Calculated properties

PBEsol predicts that w-BN in P63mc has a volume of 5.9 Å³ per atom. Measurements on BN (F-43m) find a volume of 5.91 Å³/atom (diffraction).
PBEsol gives AlB2-type vanadium diboride in P6/mmm (uniaxial strain ε = +0.75% along [112̄0]) a volume of 7.7 Å³ per atom. As measured, unstrained VB2 (P6/mmm) has a volume of 7.82 Å³/atom (diffraction).
LDA predicts that rock-salt strontium sulfide in Fm3̄m (uniaxial strain ε = -1.2% along [111]) has a volume of 25.6 Å³ per atom. Measurements on unstrained SrS (Fm-3m) find a volume of 27.26 Å³/atom (diffraction).
PET-MAD-S 1.6 (machine-learned potential) gives Sc₃AlN in Pm3̄m a volume of 17.1 Å³ per atom.